DFT results

## trigonal ordered Hf0.2Ti0.8S2 (space group P-3m1), (0001) plane strained biaxially by +3%, remaining dimensions unchanged
SCAN results
computed band gap: 0.37 eV

## tetragonal V6WCr (space group P4/mmm)
r2SCAN meta-GGA results
computed band gap: 0.00 eV

## tetragonal YPd5Al2 (space group I4/mmm), under 15 GPa pressure
DFT (PBEsol) results
computed band gap: 0.00 eV

## monoclinic Cu2SiS3, shear strain of +1.8% between the [100] and [010] directions
DD-RSH-CAM results
computed band gap: 3.02 eV
experiment: unstrained Cu2SiS3 (Cc): band gap 2.56 eV (powder)